## CCl₁₈NaW₆ in P1
r2SCAN+U+rVV10 results
net magnetic moment μ: 0.12 Bohr magnetons per atom

## Ba₄Mn₂O₁₀Pt in Cmce
r2SCAN+U results
net magnetic moment μ: 0.00 Bohr magnetons per atom

## Na₃Sc₃Te₈U in R-3m
r2SCAN+rVV10 results
net magnetic moment μ: 0.00 Bohr magnetons per atom

## Bi₂CrO₆Zn in P1
r2SCAN+U results
net magnetic moment μ: 0.20 Bohr magnetons per atom

## Li₄MnNbO₁₂W₂ in P1
r2SCAN+U results
net magnetic moment μ: 0.00 Bohr magnetons per atom

## Cl₂Cu₂O₅Te₂ in P-4
r2SCAN+U results
net magnetic moment μ: 0.00 Bohr magnetons per atom

## MoNa₄O₈Y₃ in R-3m
r2SCAN+U results
net magnetic moment μ: 0.00 Bohr magnetons per atom

## IrMnNbRu in F-43m
r²SCAN results
net magnetic moment μ: 1.22 Bohr magnetons per atom

## MnO₁₂Pu₃Tl₄ in Im-3m
r²SCAN results
net magnetic moment μ: 0.55 Bohr magnetons per atom

## Cu₂MnZn₈ in P-1
r²SCAN results
net magnetic moment μ: 0.00 Bohr magnetons per atom

## NaFeO2 in P41212
r2SCAN+U results
net magnetic moment μ: 0.00 Bohr magnetons per atom
observed: NaFeO2 (R-3m): saturation moment per atom = 1.25 μB (in a saturating field, pulsed-field magnetization to 25 T)

## AgCe₂CsSe₄ in Cmcm
r2SCAN+rVV10 results
net magnetic moment μ: 0.00 Bohr magnetons per atom